First-principles data

chalcopyrite copper gallium ditelluride, uniaxial strain ∥ [001]: -0.75% by hybrid DFT (HSE06) -> cell length a 6.079 angstrom, unit-cell parameter c 11.94 angstrom, crystal density 5.847 g cm⁻³, mean nearest-neighbour (NN) spacing 2.606 angstrom, minimum first-shell distance around Te 2.594 angstrom, longest Te–X distance (X = first-shell neighbor) 2.640 angstrom; vs experiment: unstrained CuGaTe2 (chalcopyrite, I-42d): a = 6.012 Å (298 K), density 5.99 g/cm³
rhombohedral KIBr$_2$ [R$\bar{3}$m] by DFT (PBEsol) -> electron effective mass 0.73 m₀
triclinic GaCl$_2$I [P$\bar{1}$], at a pressure of 2 GPa by r2SCAN+D3(BJ) (remark: without LO-TO splitting) -> highest-frequency Γ mode without LO–TO splitting 422 1/cm
RbPtO6I [P312], +1.6% biaxial strain in the (11-20) plane, other dimensions held by DFT (r2SCAN) -> mean nearest-neighbour (NN) spacing 2.040 angstrom, minimum first-shell distance around Rb 2.913 angstrom, longest Rb–X distance (X = first-shell neighbor) 2.930 angstrom
rhombohedral Zn$_3$MnZr$_2$ [R$\bar{3}$m] by MACE-MPA-0 (machine-learned potential) -> elastic modulus C$_{44}$ 53.61 GPa, Poisson's ratio ν$_H$ in the Hill approximation 0.286, longitudinal wave velocity of the polycrystalline aggregate 4.610 km/s, shear sound speed (polycrystalline) 2.523 km/s, Debye temperature from elastic constants 328.8 K
tetragonal diplatinum silicide, uniaxial strain ∥ [001]: +2% by DFT (r2SCAN) -> cell length a 3.920 angstrom, unit-cell parameter c 6.079 angstrom, crystal density 14.87 g cm⁻³, mean nearest-neighbour (NN) spacing 2.480 angstrom, minimum first-shell distance around Pt 2.480 angstrom, longest Pt–X distance (X = first-shell neighbor) 3.040 angstrom; vs experiment: unstrained Pt2Si (α, ZrH2 type, I4/mmm): density 15.196 g/cm³ (at 34 at.% Si, X-ray density); unstrained Pt2Si (I4/mmm): a = 3.948, c = 5.963 Å (diffraction)
quaternary Heusler SnNiCoMn by HISS -> volume per atom 14.2 Å³ per atom
CsAuCl6 [R-3] by DFT (r2SCAN) (remark: doubtful) -> electron effective mass 3.12 m₀
B2 RuV by DFT (PBEsol) -> volume per atom 13.1 Å³ per atom; vs experiment: volume 13.50 Å³/atom (diffraction)
hexagonal Al$_2$Ni$_3$Ca [P6/mmm] by DFT (r2SCAN) -> electronic density of states near the Fermi level (within about 0.4 eV) 0.431 states/eV per atom
tetragonal CuAsN$_2$ [I$\bar{4}$2d], keeping the CuPN$_2$ lattice by evGW@r2SCAN -> calculated minimum vertical band gap 2.213 eV
Cs2RbZn3H9 [R-3m] by DFT (r2SCAN) -> volume per atom 14.3 Å³ per atom
V6WPt [I4/mmm] by DFT (PBEsol) -> electronic density of states near the Fermi level (within about 0.2 eV) 0.699 states/eV per atom, isotropic shear modulus μ (Hill approximation) 97.53 GPa, Young's modulus (Voigt–Reuss–Hill average) 257.1 GPa, elastic modulus C$_{11}$ 356.8 GPa, elastic modulus C$_{12}$ 187.0 GPa, elastic modulus C$_{13}$ 162.2 GPa
γ-calcium orthosilicate by HSE06+BSE -> RI at 589 nm (incl. excitons) 1.759; vs experiment: refractive index 1.642 (γ (olivine type), at 589 nm, least principal value)
tetragonal LiVZr [P4/nmm], at a pressure of 2.5 GPa by DFT (PBEsol) -> lowest zone-centre optic mode frequency (negative when imaginary) 53.73 1/cm
BeZn3Te4 [P-43m] by r2SCAN0 -> calculated electronic band gap 3.66 eV
orthorhombic Zr$_2$N [Pnnm] by LAK -> formation energy from the elements -1.32 eV per atom
Sr3Ca3CoCu2Al3 [Cm] by DFT (r2SCAN) -> average distance from Cu to its 3 nearest neighbors 2.505 angstrom, average distance from Co to its 3 nearest neighbors 2.379 angstrom
NaCl-type gallium monophosphide by DFT (r2SCAN) -> electronic density of states near the Fermi level (within about 0.2 eV) 0.514 states/eV per atom, mean magnitude of the group velocity on the Fermi surface 8.128 10⁵ m/s, energy difference ΔE with respect to the zincblende phase 504.2 meV per atom
orthorhombic Pd$_2$Nb [Fmmm] by r2SCAN+SOC -> electronic density of states near the Fermi level (within about 0.4 eV) 0.603 states/eV per atom
cubic LiNaSe [F$\bar{4}$3m] by PET-OMAD-S+D3(BJ) (machine-learned potential) -> volume per atom 20.9 Å³ per atom
CuAgGaBO4 [I-4] by DFT (r2SCAN) -> crystal density 6.305 g cm⁻³, mean nearest-neighbour (NN) spacing 1.723 angstrom, cell length a 4.769 angstrom, unit-cell parameter c 7.317 angstrom, average distance from Ag to its 4 nearest neighbors 2.358 angstrom, average distance from Cu to its 4 nearest neighbors 2.145 angstrom
trigonal AuB [P$\bar{3}$m1] by DFT (PBEsol) -> volume per atom 12.4 Å³ per atom
IrPdCuGa [F-43m], at 5 GPa by hybrid DFT (HSE06) (remark: without LO-TO splitting) -> highest-frequency Γ mode without LO–TO splitting 226 1/cm
tetragonal Al$_2$AuLiS$_4$ [I$\bar{4}$] by r2SCAN+D3(BJ) -> lowest zone-centre optic mode frequency (negative when imaginary) 24.71 1/cm, ⟨ε$_∞$⟩ 5.300, orientationally averaged refractive index in the long-wavelength limit 2.302, extraordinary minus ordinary refractive index -0.073
tetragonal Pt$_4$Cu [I4/m] by DFT (r2SCAN) (remark: without LO-TO splitting) -> highest-frequency Γ mode without LO–TO splitting 182 1/cm
tetragonal AlB$_3$N$_4$ [P$\bar{4}$m2] by GFN1-xTB (tight binding) -> lowest zone-centre optic mode frequency (negative when imaginary) 239.4 1/cm
tetragonal Zn$_2$HfSi [P4/mmm] by vdW-DF2 -> resistivity–mean free path product in the basal plane 9.605 10⁻¹⁶ Ω m², ρ$_{0λ}$ along c 11.23 10⁻¹⁶ Ω m²
Si3Ge2Sn [I-4m2], -2.4% uniaxial strain along [001] by hybrid DFT (HSE06) -> calculated electronic band gap 0.65 eV
tetragonal CuFeO [P4/nmm] by DFT (PBEsol) (remark: not the ground state) -> volume per atom 10.2 Å³ per atom
trigonal MgCd$_3$Se$_2$Te$_2$ [P3m1] by DFT (PBEsol) -> volume per atom 30.8 Å³ per atom
Ti2NbSb [Ama2] by TM -> electronic density of states near the Fermi level (within about 0.2 eV) 1.394 states/eV per atom